Computed values

formula, symmetry, case, functional, remark, result, experimental value
Pd2CoFeP2, "P-4m2, No. 115", "Ag_Pd defect, 1 of 8 replaced", GGA-PBEsol, -, density of states within about 0.4 eV of the Fermi level 0.558 states/eV per atom, -
C3N, "Cmmm, No. 65", -, HLE17, -, calculated gap between filled and empty levels 0.000 eV, -
Bi2NdLi3, "P-3m1, No. 164", -, GGA-PBEsol, -, lattice constant a 4.657 Å; lattice constant c 7.360 Å; density 7.002 g/cm³; mean distance to the nearest neighbour 2.889 Å; shortest distance between two atoms 2.794 Å, "a = 4.66, c = 7.422 Å (single crystal, 200 K, single-crystal X-ray diffraction)"
GaCo2Ir2Mn2Si, "P-4m2, No. 115", -, GGA-PBEsol, -, density of states within about 0.4 eV of the Fermi level 0.416 states/eV per atom; spin polarisation near the Fermi level 77.15 %; largest spin moment on one atom 3.265 μB, -
ordered Hf0.25Zr0.25Ti0.5N, "P4/mmm, No. 123", -, r²SCAN, -, density of states within about 0.4 eV of the Fermi level 0.431 states/eV per atom, -
NiW2P3, "C2/m, No. 12", "(100)-oriented surface, 6.1 Å slab", GGA-PBEsol, -, density of states within about 0.2 eV of the Fermi level 0.798 states/eV per atom, -
CaNb2IrPt, Fmm2, -, PET-OMAD-S (machine-learned potential), doubtful: the cell and its end members may not have kept one structure, energy of mixing from CaNb2Ir2 and CaNb2Pt2 in the I4/mmm structure 11.59 meV/atom, -
PbCa4Te5, "I4/mmm, No. 139", -, vdW-DF3-opt2, -, calculated smallest direct gap 1.302 eV, -